DFT results

optPBE-vdW predicts that SrAl4S7 (space group C2/c) (remark: doubtful: it includes the strain energy of another functional's geometry) has an E_f of -1.47 eV/atom.

SevenNet-0 (machine-learned potential) predicts that LuHgOS (space group Cmme) has an E_f of -1.79 eV/atom.

SevenNet-0 (machine-learned potential) gives TiNb5C3 (space group #146) an E_f of -0.57 eV/atom.

GGA-PBEsol predicts that B3PSb2 (space group P3m1) has an E_f of 0.23 eV/atom.

GGA-PBEsol predicts that HfSnS4 (space group Pnc2) has an E_f of -0.88 eV/atom.

In the lab, HfTiO4 (orthorhombic alpha-PbO2 type, disordered, Pbcn) shows a formation enthalpy of -2034 kJ/mol (powder, 298 K, oxide-melt solution calorimetry with tabulated oxide enthalpies). r²SCAN predicts that HfTiO4 (space group I-4m2) has an E_f of -3.52 eV/atom.

r2SCAN+D3(BJ) predicts that Cu2ZnI4 (space group #121) has an E_f of -0.59 eV/atom.

r²SCAN gives TaHfInC (space group P-6m2) an E_f of -0.67 eV/atom.

TM gives WMoIrRh (space group #47) an E_f of -0.23 eV/atom.

r²SCAN predicts that HgPb2Sn2Te5 (space group #44) has an E_f of -0.30 eV/atom.

PET-OMAD-S+D3(BJ) (machine-learned potential) gives Ca5As8 (space group #12) an E_f of -0.84 eV/atom.

r2SCAN+rVV10 predicts that Pt2Pb3Se2Te3 (space group R3m) has an E_f of -0.34 eV/atom.

r²SCAN predicts that TiIr2Ga (space group #123) has an E_f of -0.76 eV/atom.

PET-OMAD-S (machine-learned potential) predicts that Cs2Ca2AsP (space group #99) has an E_f of -0.86 eV/atom.

PET-MAD-S 1.6 (machine-learned potential) predicts that Be2Pb3S3Se2 (space group #166) has an E_f of -0.48 eV/atom.

HSE gives RhCuAg4 (space group #47) an E_f of 0.13 eV/atom.